formula	symmetry	experiment	functional	cell volume per atom [Å3/atom]
monoclinic ZrTiTe₄	P2/m, monoclinic	-	DFT-r2SCAN	30.7
orthorhombic BeB₂C₂	Pmc2₁, orthorhombic	-	DFT-r2SCAN	7.9
CaLaNi10	P-4m2	-	DFT-r2SCAN	13.6
monoclinic MnFeO₂(OH)₂	P2₁, monoclinic	-	r2SCAN+U	8.4
alpha-GeSe	Pnma	volume = 22.91 Å³/atom (diffraction)	rev-vdW-DF2	23.1
trigonal MoHg₂P₂S₂	P3m1, trigonal	-	r2SCAN+rVV10	21.0
cubic ThNi₄Hg	F4̄3m, cubic	-	DFT-r2SCAN	14.9
monoclinic CsCrBr₂Cl	Cc, monoclinic	-	r2SCAN+U	31.1
MnCrCl6	C2	-	r2SCAN+U	24.2
orthorhombic K₃Ni₂F₈	Pmma, orthorhombic	-	r2SCAN+U	14.7
InSn2I5	I4/mcm	-	r2SCAN+rVV10	36.6
trigonal GdAl₂C₂	P3̄m1, trigonal	-	DFT-r2SCAN	13.0